DFT results

ordered W0.5Mo0.5S2 (#187), N_S center (next to 3 W), 1 in 16
functional: r2SCAN+rVV10
remark: doubtful: it includes the strain energy of another functional's geometry
substitution energy: 1.58 eV

ordered Mg0.5Zn0.5O (#156), Fe_Zn center, 1 in 9
functional: DFT-PBEsol
remark: doubtful: the moment doesn't fit the electron count, so bands are partly filled on this k-mesh
net spin magnetic moment per cell: 4.175 μB
largest local spin magnetic moment μ_spin: 3.560 μB

ordered In0.8Al0.2Sb(11-20) surface (#160), 9.1 Å film
functional: DFT-PBEsol
valence band maximum below the vacuum level: 4.66 eV

B20 cobalt monosilicide
functional: DFT-HSE06
computed energy gap: 0.00 eV

zinc tin nitride(100) surface (#29), 14.8 Å film
functional: DFT-PBE
work function Φ: 5.00 eV
measured: ZnSnN2 (Pna21): work function 4.04 eV (film, (001) face, UPS)

Ti2Mo2TeSe7, sheet
functional: DFT (LDA)
remark: doubtful: the gap is so narrow that the bands may be crossed or inverted
computed energy gap: 0.06 eV

ordered Ga0.75Al0.25N (#156), neutral V_Ga center (site 2 of 3), 32-atom cell
functional: DFT (LDA)
remark: doubtful: the moment doesn't fit the electron count, so bands are partly filled on this k-mesh
net spin magnetic moment per cell: 1.617 μB
largest local spin magnetic moment μ_spin: 0.350 μB

GeSi3Sn2(100) surface (#44), 4.1 Å film, hydrogen-capped
functional: PET-OMat-S (machine-learned potential)
surface energy γ relative to the bulk crystal and gas-phase H2: 0.143 J/m^2